1. Fe5B3O9F (Cm): PBE+U net magnetic moment μ 0.22 μ_B/atom
2. ordered W0.5Mo0.5Co3 (P-6m2), at 20 GPa: DFT-PBE net magnetic moment μ 0.20 μ_B/atom
3. Fe4N (Pm-3m): DFT-PBE net magnetic moment μ 1.92 μ_B/atom [measured: saturation moment per atom 1.74 μB (γ' perovskite-type, powder, 80 K, saturation magnetization)]
4. SrFe2ZrO6 (Imm2): DFT-PBEsol net magnetic moment μ 0.59 μ_B/atom
5. Fe2CoNi (P4/mmm), -2% biaxial strain in the (001) plane: DFT-PBEsol net magnetic moment μ 1.96 μ_B/atom
6. 6H-LiBa3Ru2O9: DFT-PBE (remark: not the ground state; doubtful) net magnetic moment μ 0.33 μ_B/atom
7. Li2ReNi3O8 (R-3m): PBE+U net magnetic moment μ 0.36 μ_B/atom
8. MnP-type iron arsenide, +0.75% biaxial strain in the (100) plane: LAK net magnetic moment μ 0.00 μ_B/atom
9. ScMn6Sn6 (P6/mmm), spins ferromagnetic: LDA (VWN) net magnetic moment μ 0.96 μ_B/atom
10. CrTaN2 (R-3m): DFT-PBEsol net magnetic moment μ 0.43 μ_B/atom
11. EuSrSiS4 (P2_1/m): PBE+U net magnetic moment μ 1.00 μ_B/atom
12. CoAl (cobalt aluminide) (P3m1): DFT-PBEsol net magnetic moment μ 0.56 μ_B/atom
13. PVTe4 (Cmmm), at 0.5 GPa: DFT-PBE net magnetic moment μ 0.17 μ_B/atom
14. Ba3VO5 (I4/mcm): DFT (r2SCAN) net magnetic moment μ 0.00 μ_B/atom
15. FeI2 (iron(II) iodide) (P-3m1), -1.5% biaxial strain in the (0001) plane: rev-vdW-DF2 net magnetic moment μ 0.00 μ_B/atom
16. CoVBiO6 (P4_2nm): DFT (r2SCAN) net magnetic moment μ 0.46 μ_B/atom
17. cubic perovskite BaRuO3 (Pm-3m): LDA+SOC net magnetic moment μ 0.23 μ_B/atom [measured: saturation moment per atom 0.16 μB (3C cubic perovskite)]
18. BiVSe4 (Cm): DFT (LDA) net magnetic moment μ 0.00 μ_B/atom
19. ordered Mo0.5W0.5Sb (P-3m1): DFT-PBEsol net magnetic moment μ 0.00 μ_B/atom
20. Li5Ni3As4O16 (Pm): PBE+U net magnetic moment μ 0.18 μ_B/atom
21. SrCo3Ni2Sn (P6_3/mmc): DFT-PBE net magnetic moment μ 0.64 μ_B/atom
22. Cs2CrCl4 (cesium tetrachlorochromate(II)) (I4/mmm), +2% biaxial strain in the (001) plane: DFT-PBE net magnetic moment μ 0.57 μ_B/atom
23. Cr2PbGeI2, sheet: DFT-PBEsol net magnetic moment μ 1.36 μ_B/atom
24. FeNi9 (P-6m2): revPBE net magnetic moment μ 0.87 μ_B/atom [measured: Fe0.1Ni0.9 (alloy, Fm-3m): saturation moment per atom 0.868 μB (5 K, SQUID magnetometry)]
25. KNiF3 (potassium nickel trifluoride) (P4/mmm): hybrid DFT (HSE06) net magnetic moment μ 0.00 μ_B/atom
26. NiW (R-3m), on the lattice of NiFe: PW91 net magnetic moment μ 0.00 μ_B/atom
27. PdPt4Ni3 (P4mm): DFT (r2SCAN) net magnetic moment μ 0.52 μ_B/atom
28. PbSrFeBiO6 (F-43m): DFT-PBEsol (remark: not the ground state) net magnetic moment μ 0.29 μ_B/atom
29. FeCo3 (P-6m2): DFT-PBEsol net magnetic moment μ 1.72 μ_B/atom
30. TlFeO3 (R-3c), -3% biaxial strain in the (10-10) plane: DFT-PBE net magnetic moment μ 0.57 μ_B/atom
31. Mn2PBr (Cm), -2% uniaxial strain along [100]: DFT-PBE net magnetic moment μ 0.00 μ_B/atom
32. CrAu4 (I4/m), on the lattice of TiAu4: DFT-PBEsol net magnetic moment μ 0.75 μ_B/atom